Calculated properties

| Formula | Space group | Theory | Volume per atom [Å^3/atom] | measured |
|---|---|---|---|---|
| CeCoGe3 | I4mm | r2SCAN | 18.1 | volume = 18.34 Å³/atom (diffraction) |
| Ba4CeV3O12 | Im-3m | r2SCAN+U | 13.5 | - |